* anti-CdCl2-type Cs2O, +1.2% equibiaxial strain in (0001): PBEsol+D3(BJ) computed band gap 1.38 eV [lab value: unstrained Cs2O (R-3m): band gap = 2.0 eV]
* In5P2As3 (space group R3m), -0.75% biaxial strain in the (11-20) plane: PBE+D3(BJ) computed band gap 0.00 eV [lab value: In5P2As3 (alloy, F-43m): band gap = 0.79 eV (film, 77 K, photoluminescence)]
* ordered In0.75Ga0.25P (space group P-43m, No. 215): B3LYP computed band gap 1.77 eV [lab value: In0.75Ga0.25P (P63mc): band gap = 1.6 eV (nanostructure, 10 K, photoluminescence assigned to band-to-band emission)]
* Ba3SnTi2O9 (space group P4/mmm), at 8 GPa: PBE computed band gap 1.91 eV
* SnCdO2 (space group P4mm, No. 99), lattice parameters set to SnZnO2 values: vdW-DF-cx computed band gap 0.36 eV
* ZrS2 (space group P63/mmc, No. 194): GFN1-xTB (tight binding) (remark: doubtful: it relaxed to a cell whose proportions differ from the given one's by over 8%) computed band gap 0.05 eV [lab value: ZrS2 (C6, P-3m1): band gap = 1.68 eV (indirect)]
* SnGeO4 (space group P21/c), -0.5% biaxial strain in the (001) plane: PBE computed band gap 0.78 eV
* ZnGeAs2 (space group R3m, No. 160), under +1.8% shear between [1-100] and [0001]: rSCAN computed band gap 0.00 eV [lab value: unstrained ZnGeAs2 (I-42d): band gap = 1.15 eV]
* mullite-type Bi2Al4O9, +2% uniaxial strain parallel to [010]: r²SCAN0+D4 computed band gap 5.07 eV
* Ge2Bi2SeTe4 (space group Cm, No. 8): rev-vdW-DF2 (remark: doubtful: the k-points may have missed a band edge, or a crossing of bands) computed band gap 0.31 eV
* Al3NiN (space group Pm-3m, No. 221), lattice parameters set to Fe3NiN values: PBEsol computed band gap 0.00 eV
* wurtzite Si0.5Ge0.5 (space group P63mc, No. 186), +3% equibiaxial strain in (0001): PBE0 computed band gap 1.25 eV [lab value: Si0.5Ge0.5 (alloy, amorphous): optical gap = 1.45 eV (film, hydrogenated a-Si,Ge:H, about 50 at.% Ge, glow discharge, Tauc plot)]
* Mg3Al2N4 (space group C2/c, No. 15), +2.4% [100] uniaxial strain, lateral dimensions fixed: r²SCAN0 computed band gap 5.12 eV
* Zr3Se2S4 (space group P-1, No. 2), -0.5% equibiaxial strain in (001): HSE06@PBE computed band gap 1.57 eV
* K5NaSe3 (space group P-62m, No. 189): vdW-DF-cx computed band gap 1.20 eV
* MgSnCSe (space group R3m, No. 160), -2.4% uniaxial strain parallel to [11-20]: PBEsol computed band gap 0.00 eV
* ordered Hf0.75Zr0.25O2 (space group Amm2, No. 38), -0.75% equibiaxial strain in (001): LDA computed band gap 4.39 eV
* InGa3SeS3 (space group P3m1), +0.8% biaxial strain in the (0001) plane: HSE06@PBE computed band gap 1.73 eV
* InGaP2 (space group Pmn21), -0.75% biaxial strain in the (001) plane: optB88-vdW computed band gap 0.69 eV [lab value: unstrained InGaP2 (phase not stated): band gap = 1.8 eV]
* LuYGa2O6 (space group Imm2, No. 44), lattice parameters set to LuYAl2O6 values: r2SCAN computed band gap 5.09 eV
* ordered Sn0.125Ge0.75Si0.125 (space group R3m, No. 160), -1% equibiaxial strain in (11-20): r2SCAN computed band gap 0.00 eV
* WMoS4 (space group Pm), -1% biaxial strain in the (001) plane: HSE06@PBE computed band gap 1.38 eV [lab value: unstrained WMoS4 (alloy, P63/mmc): band gap = 1.4 eV (photoluminescence at ambient conditions)]
* YFeO3 (space group P63/mmc), no spin: LDA computed band gap 0.00 eV [lab value: YFeO3 (Pnma): band gap = 2.58 eV]
* W2MoS3Se3 (space group Cm, No. 8), +1.5% (001) biaxial strain, out-of-plane dimension fixed: GFN1-xTB (tight binding) computed band gap 1.23 eV
* VWN2Se2 (space group P4/mmm, No. 123), -1.5% equibiaxial strain in (001): r²SCAN+rVV10 computed band gap 0.00 eV
* CaCdF4 (space group P4/mmm), on the lattice of CaMgF4: LDA computed band gap 4.63 eV
* PbSc2ZrO6 (space group I-42m, No. 121): AM05 computed band gap 2.72 eV
* NaGaTe2 (space group I4/mcm), on the lattice of NaInTe2: PBE computed band gap 0.26 eV
* Mn2CuSSe2 (space group P3m1, No. 156): PBE computed band gap 0.00 eV
* WMnO4 (space group Cmmm, No. 65): HSE06 computed band gap 0.00 eV
* rhombohedral CsGeBr3 (space group R3m, No. 160): GW (G₀W₀@PBE) computed band gap 1.22 eV
* LiTaO3 (space group Cmcm, No. 63): HSE06 computed band gap 5.30 eV [lab value: LiTaO3 (R3c): band gap = 4.7 eV]